DFT results

| Formula | Symmetry | Case | Functional | Remark | Result | measured |
|---|---|---|---|---|---|---|
| beta-InSe | P63/mmc, No. 194 | -3% (0001) biaxial strain | HSE06@PBE | - | calculated band gap 1.54 eV | InSe (P63/mmc): band gap = 1.34 eV (as the energy of the lowest free exciton, at 17 K, by optical absorption, on a single crystal) |
| Cd6ZnS7 | I-4m2 | - | LDA | - | volume 23.2 Å³ per atom | - |
| MgY2Ge2 | P4/mbm | - | PBE | - | density of states within about 0.2 eV of the Fermi level 0.285 states/eV per atom | - |
| MnNi | Amm2, No. 38 | [010] axis strained by +3%, remaining dimensions unchanged | r2SCAN | - | largest spin moment on one atom 3.361 μB | - |
| YAlO3 | I4/mcm, No. 140 | at a pressure of 2 GPa | PBEsol | - | volume 9.9 Å³ per atom | YAlO3 (P63/mmc) at ambient pressure: volume = 12.34 Å³/atom (diffraction) |
| PdAu | R-3m, No. 166 | +1% (0001) biaxial strain, out-of-plane dimension fixed | SCAN | - | density of states within about 0.2 eV of the Fermi level 0.614 states/eV per atom; mean Fermi velocity 5.257 10⁵ m/s | - |
| TiMoN | Imma, No. 74 | +1% axial strain in the [010] direction | PW91 | - | density of states within about 0.2 eV of the Fermi level 0.609 states/eV per atom | - |
| Fe3CoB4 | Pm, No. 6 | -3.6% axial strain in the [010] direction | PBEsol | - | longest distance from B to its first shell of neighbours 1.773 Å; mean transverse strain 1.387 % | - |
| MoS2 | - | sheet, -0.5% uniaxial strain along a shortest lattice vector | PBE0@PBE | - | calculated smallest direct gap 2.860 eV | - |
| CoPt2Ni2Si4 | P3m1, No. 156 | - | PBEsol | - | density of states within about 0.2 eV of the Fermi level 0.492 states/eV per atom | - |
| WSeTe | P-6m2, No. 187 | +3% (0001) biaxial strain, out-of-plane dimension fixed | PBE+D3(BJ) | doubtful | hole mass (harmonic mean over directions) 0.829 m_e | - |
| TaVN2 | Imm2 | - | PBE | - | formation energy -1.14 eV per atom | - |